{"compound": "copper zinc hafnium sulfide (Cu2ZnHfS4)", "space_group": "I-4", "system": "+1% uniaxial strain parallel to [110]", "method": "DFT (PBEsol)", "computed smallest direct gap [eV]": 1.605}
{"compound": "SnMgSiGeN4", "space_group": "Cm", "system": "under biaxial strain of -1% in the (001) plane", "method": "HSE06@PBE", "computed smallest direct gap [eV]": 2.343}
{"compound": "gallium aluminum oxide (GaAlO3)", "space_group": "Cm", "system": "(001) biaxial strain, ε∥ = +1%, ε⊥ = 0", "method": "DFT (PBE)", "computed smallest direct gap [eV]": 2.929, "observed": "GaAlO3 (alloy, R-3c): band gap 6.45 eV (film, XPS energy-loss onset)"}
{"compound": "magnesium hafnium tantalum oxide (MgHfTa2O8)", "space_group": "P2", "system": "keeping the MgTiTa2O8 lattice", "method": "DFT (PBEsol)", "computed smallest direct gap [eV]": 3.923}
{"compound": "Ga2TeSe", "system": "sheet, +1% biaxial strain in its plane", "method": "HSE06 hybrid DFT", "computed smallest direct gap [eV]": 1.973}
{"compound": "tin titanium selenide (SnTiSe4)", "space_group": "I-4", "method": "r2SCAN meta-GGA", "computed smallest direct gap [eV]": 1.158}
{"compound": "WMoO6", "space_group": "P4mm", "system": "-2.4% biaxial strain in the (001) plane", "method": "HSE06@PBE", "computed smallest direct gap [eV]": 1.792}
{"compound": "magnesium cadmium selenide (MgCdSe2)", "space_group": "P3m1", "system": "keeping the MgCdS2 lattice", "method": "DFT-LDA", "computed smallest direct gap [eV]": 1.662}
{"compound": "cadmium mercury bromide (CdHgBr4)", "space_group": "C2/m", "method": "DFT-LDA", "computed smallest direct gap [eV]": 2.276}
{"compound": "indium scandium aluminum nitride (In2ScAlN4)", "space_group": "I-4", "method": "DFT (PBEsol)", "computed smallest direct gap [eV]": 1.903}
{"compound": "Sn4S5Se3", "system": "free-standing 2D crystal, uniaxial ΔL/L0 = +0.5% along the in-plane direction orthogonal to a shortest lattice vector", "method": "HSEsol", "computed smallest direct gap [eV]": 1.741}
{"compound": "InGaSSe", "space_group": "P3m1", "method": "HSE06 hybrid DFT", "computed smallest direct gap [eV]": 1.532}
{"compound": "GeS", "system": "free-standing 2D crystal", "method": "DFT (PBEsol)", "computed smallest direct gap [eV]": 1.405}
{"compound": "WMoSSe3", "space_group": "P3m1", "system": "+2% uniaxial strain along [11-20]", "method": "B3LYP", "computed smallest direct gap [eV]": 1.770}
{"compound": "magnesium zinc oxide (Mg2Zn3O5)", "space_group": "R3m", "system": "under biaxial strain of -2% in the (10-10) plane", "method": "DFT (PBEsol)", "computed smallest direct gap [eV]": 1.258, "observed": "Zn0.6Mg0.4O (alloy, wurtzite, P63mc): optical gap 4.35 eV (film, 298 K, approximate, excitonic absorption edge, barrier layers, optical transmittance)"}
{"compound": "cadmium zinc telluride (CdZnTe2)", "space_group": "P3m1", "system": "under biaxial strain of -0.75% in the (0001) plane", "method": "HSE06@PBE", "computed smallest direct gap [eV]": 1.357}